{"compound": "Fe-Pd-Ni compound Fe3PdNi12", "space_group": "P4/mmm, no. 123", "method": "PBEsol", "length of lattice vector a [Å]": 3.515, "unit-cell edge length c [Å]": 14.02, "mass per unit volume [g/cm³]": 9.379, "⟨dNN⟩ [Å]": 2.452, "smallest first-neighbour distance of nickel [Å]": 2.432, "d_max from Ni to its first coordination shell [Å]": 2.557}
{"compound": "Hf3Ni2Si3Ge", "space_group": "Cm, no. 8", "method": "PET-OMat-S (machine-learned potential)", "mean atomic volume [Å³ per atom]": 15.4}
{"compound": "NaSc2BiO6", "space_group": "R3", "method": "DD-r2SCANH", "computed band gap [eV]": 3.68}
{"compound": "C18H8O4", "space_group": "P2_1/c, no. 14", "method": "HSE06+D3", "computed band gap [eV]": 3.37}
{"compound": "HfSc2PdCu2Zn3", "space_group": "Amm2, no. 38", "system": "biaxially strained by +1.5% in the (001) plane", "method": "r2SCAN", "density of states within about 0.2 eV of the Fermi energy [states/eV per atom]": 0.718, "strain energy Es [meV atom⁻¹]": 2.940, "mean biaxial stress (tension positive) [GPa]": 1.820}
{"compound": "TaMo6Cr", "space_group": "Cmmm", "method": "WC", "density of states within about 0.2 eV of the Fermi energy [states/eV per atom]": 0.616}
{"compound": "C16H22Br6F2N2Sn", "space_group": "P-1, no. 2", "method": "rVV10", "remark": "doubtful: two programs disagree under rVV10", "hole effective mass (harmonic mean over directions) [m_e]": 2.787}
{"compound": "Nb-Ti-Mo compound Nb2Ti3Mo4", "space_group": "P-3m1, no. 164", "method": "PBEsol", "mean atomic volume [Å³ per atom]": 15.9}
{"compound": "C18H12N2O2", "space_group": "C2, no. 5", "system": "pressure: 2 GPa", "method": "rVV10", "mean atomic volume [Å³ per atom]": 8.8}
{"compound": "Y-Sc-Fe compound Y2ScFe9", "space_group": "R-3m, no. 166", "method": "r2SCAN", "mean atomic volume [Å³ per atom]": 15.3}
{"compound": "beta-acetonitrile (C2H3N)", "space_group": "Cmc21", "method": "PET-OMat-S+D3(BJ) (machine-learned potential)", "mean atomic volume [Å³ per atom]": 9.7, "measured": "volume 10.74 Å³/atom (206 K, diffraction)"}
{"compound": "Mg2ScSbO6", "space_group": "R3, no. 146", "method": "HSE06", "effective mass of electrons [m_e]": 0.47}
{"compound": "ScTlF6", "space_group": "R-3", "method": "optB88-vdW", "remark": "doubtful: it includes the strain energy of another functional's geometry", "E_f [eV atom⁻¹]": -3.04}
{"compound": "tungsten titanium carbide (W2Ti3C5)", "space_group": "R-3m, no. 166", "method": "r2SCAN-L", "density of states within about 0.2 eV of the Fermi energy [states/eV per atom]": 0.295}
{"compound": "Cu2CoI4", "space_group": "Fmm2", "method": "SCAN0", "largest on-site spin moment [μ_B]": 2.653}
{"compound": "Nb-Al compound Nb4Al", "space_group": "Fmmm, no. 69", "system": "uniaxial [001] strain of +1.5%", "method": "LDA", "density of states within about 0.2 eV of the Fermi energy [states/eV per atom]": 1.003}
{"compound": "Fe-Co-Ni compound Fe3Co2Ni7", "space_group": "C2, no. 5", "system": "biaxially strained by +1% in the (001) plane", "method": "MEAM (force field)", "mean atomic volume [Å³ per atom]": 11.4}
{"compound": "AuSbAs", "space_group": "P2_13, no. 198", "system": "pressure: 2 GPa", "method": "HSE06", "computed band gap [eV]": 0.00}
{"compound": "copper aluminum disulfide", "space_group": "P1, no. 1", "method": "rSCAN", "remark": "doubtful: it includes the strain energy of another functional's geometry", "relative energy E_rel (reference: I-42d ordering) [meV atom⁻¹]": 60.37}
{"compound": "Mn-Fe compound Mn5Fe", "space_group": "Cm, no. 8", "method": "r2SCAN", "computed band gap [eV]": 0.00}
{"compound": "AlB2-type tantalum diboride", "method": "PBEsol", "mean atomic volume [Å³ per atom]": 9.0, "measured": "volume 8.98 Å³/atom (diffraction)"}
{"compound": "ordered Sr0.25Ca0.75Mg", "space_group": "P4/mmm, no. 123", "method": "PBEsol+U", "computed band gap [eV]": 0.00}
{"compound": "Cs2CaClI3", "space_group": "Immm, no. 71", "method": "r2SCAN", "remark": "doubtful", "effective mass of electrons [m_e]": 0.36}
{"compound": "manganese iridium oxide (MnIrO4)", "space_group": "P2_1, no. 4", "method": "optB88-vdW", "density of states within about 0.4 eV of the Fermi energy [states/eV per atom]": 0.507, "spin polarization near the Fermi level [%]": 30.48, "largest on-site spin moment [μ_B]": 2.812}
{"compound": "Ru-Co compound RuCo5", "space_group": "Cmmm, no. 65", "method": "HISS", "remark": "doubtful: the cell isn't fully relaxed", "mean atomic volume [Å³ per atom]": 12.7}
{"compound": "Fe-Pt-Pd-Ni compound Fe2Pt2PdNi2", "space_group": "C2/m, no. 12", "method": "PET-OMat-S (machine-learned potential)", "B0 [GPa]": 85}
{"compound": "tin diselenide", "space_group": "R-3m, no. 166", "method": "r2SCAN+rVV10", "mean atomic volume [Å³ per atom]": 26.4, "measured": "SnSe2 (P-3m1): volume 25.74 Å³/atom (diffraction)"}
{"compound": "manganese cobalt germanide (Mn2CoGe)", "space_group": "P4/mmm, no. 123", "system": "biaxially strained by +3% in the (001) plane", "method": "rVV10", "net magnetization [μB/atom]": 1.37, "measured": "unstrained Mn2CoGe (F-43m): saturation moment per atom 0.7475 μB (polycrystal, 5 K, SQUID)"}
{"compound": "ordered KPt2Se0.5S2.5", "space_group": "Cm, no. 8", "method": "evGW0@r2SCAN", "computed band gap [eV]": 2.17}
{"compound": "Ti3SnO8", "space_group": "P2", "system": "+0.75% uniaxial strain along [100]", "method": "rigid-ion Morse (force field)", "mean atomic volume [Å³ per atom]": 10.8}
{"compound": "AlP5N5As", "space_group": "P-6m2", "method": "r2SCAN+D3(BJ)", "mean atomic volume [Å³ per atom]": 13.6}
{"compound": "titanium cobalt phosphide (TiCo2P2)", "space_group": "I4/mmm, no. 139", "method": "MACE-MPA-0 (machine-learned potential)", "mean atomic volume [Å³ per atom]": 11.9}